Calculated properties

crystal	symmetry	case	measured	theory	result
FeSi-type RhSn	-	at a pressure of 4.5 GPa	RhSn (P213) at ambient pressure: volume 16.90 Å³/atom (diffraction)	DFT (PBEsol)	average volume per atom 16.5 Å^3/atom
rhombohedral As3BIn4Sb2	R3m	+1.5% (11-20) biaxial strain, out-of-plane dimension fixed	-	DFT (PBEsol)	energy relative to the unstrained structure 4.878 meV/atom; mean in-plane stress (negative in compression) 1.914 GPa